{"compound": "ordered Sn0.25Si0.75O2", "space_group": "P-4m2, no. 115", "method": "r²SCAN", "volume [A^3/atom]": 19}
{"compound": "PbHfO3", "space_group": "R3m", "system": "-1% biaxial strain in the (0001) plane", "method": "PET-OMat-S (machine-learned potential)", "volume [A^3/atom]": 14, "expt.": "unstrained PbHfO3 (Pbam): volume 13.97 Å³/atom (diffraction)"}
{"compound": "Zn3SSeTe", "space_group": "Imm2, no. 44", "method": "PBEsol", "volume [A^3/atom]": 23}
{"compound": "CaGe2", "space_group": "P6/mmm, no. 191", "method": "PBEsol", "volume [A^3/atom]": 23}